Computed values

compound; symmetry; case; theory; remark; result; experimental value
Na4OBr2; I4/mmm; (001) surface, 14.5 Å film; DFT-LDA; -; ionisation energy 4.49 eV; -
Al1 As2 Bi2 Ga3(010) surface; Cm; film thickness 10.8 Å; GGA-PBE; -; calculated smallest valence-to-conduction band gap at the same k-point 0.444 eV; -
BaTeO4 (barium tellurate); I4_1/a; -; GGA-PBE; -; ΔHf -1.75 eV per atom; -
InGaMgO4; R3m; -; GGA-PBEsol; -; "unit cell dimension a 3.345 Å; c 25.30 Å"; -
Mg3Lu; Pm-3m; (111) surface, 7.8 Å film; GGA-PBE; -; calculated band gap Eg 0.00 eV; -
Te (tellurium); -; film, in (100) orientation,, ca. 11 Å thick, outermost tellurium exchanged for selenium; WC; doubtful; E_vac − EF 5.02 eV; -
MgZnGe2O4; Pm; -; MS2; -; hole effective mass (harmonic mean over directions) 3.904 m0; -
S3 Se1 Sn2; Pm; free-standing 2D crystal, layer count 2; DFT-LDA; doubtful; conduction band minimum below the vacuum level 5.47 eV; -
rhombohedral GeSe; R3m; -; MACE-MPA-0 (machine-learned potential); -; V/N 23.5 Å³ per atom; GeSe (Pnma): volume 22.91 Å³/atom (diffraction)
tetragonal Heusler FeRh2Sb(100) surface; -; film thickness 8.1 Å; GGA-PBE; -; E_vac − EF 4.46 eV; -
CoBr2 (cobalt(II) bromide); -; free-standing 2D crystal; MS2; -; net magnetization 1.00 Bohr magnetons per atom; -
FeSi-type osmium monosilicide(001) surface; -; film thickness 9.5 Å; r²SCAN; -; E_vac − EF 4.91 eV; -
Al2 Co1 Cu1(110) surface; P4/mmm; film thickness 4.0 Å; GGA-PBE; doubtful: it includes the strain energy of another functional's geometry; E_surf 1.55 J/m2; -
Br1 Cl5 Hf1 Zr1; Cm; -; rVV10; doubtful: it includes the strain energy of another functional's geometry; ΔHf -1.86 eV per atom; -
Ge1 Pd4 Si3; R3; -; PW91; doubtful: it includes the strain energy of another functional's geometry; enthalpy of mixing ΔH_mix from the P213 end members PdSi and PdGe 5.938 meV per atom; -
hexagonal germanium dioxide(0001) surface; -; film thickness 7.6 Å; GGA-PBE; -; ionisation energy 8.19 eV; -
C2 F1 Sc3(11-20) surface; P-3m1; film thickness 9.9 Å; rSCAN; doubtful: it includes the strain energy of another functional's geometry; E_surf 2.17 J/m2; -
SnGeN2; Ima2; -; MACE-MPA-0 (machine-learned potential); -; V/N 14.3 Å³ per atom; -
Sr; Fm-3m; -; r²SCAN; -; V/N 56.8 Å³ per atom; volume 56.32 Å³/atom (diffraction)
AuCu3-type YIn3(111) surface; Pm-3m; film thickness 5.3 Å; rVV10; -; DOS within ~0.2 eV of EF 0.818 states/eV per atom; -
Nb1 O4 Ti1(100) surface; Cmmm; film thickness 9.9 Å; GGA-PBEsol; -; calculated band gap Eg 0.00 eV; -
As3 Ga1 In2(100) surface; I-4m2; film thickness 8.4 Å; SCAN; doubtful: it includes the strain energy of another functional's geometry; E_surf 0.59 J/m2; -
Pt3Hg; Pm-3m; Zn substituting for Hg, 1 in 8; r²SCAN; -; substitution energy -1.53 eV; -
S1 Se1 Zn2(11-20) surface; R3m; film thickness 5.8 Å; GGA-PBE; -; ionisation energy 5.78 eV; -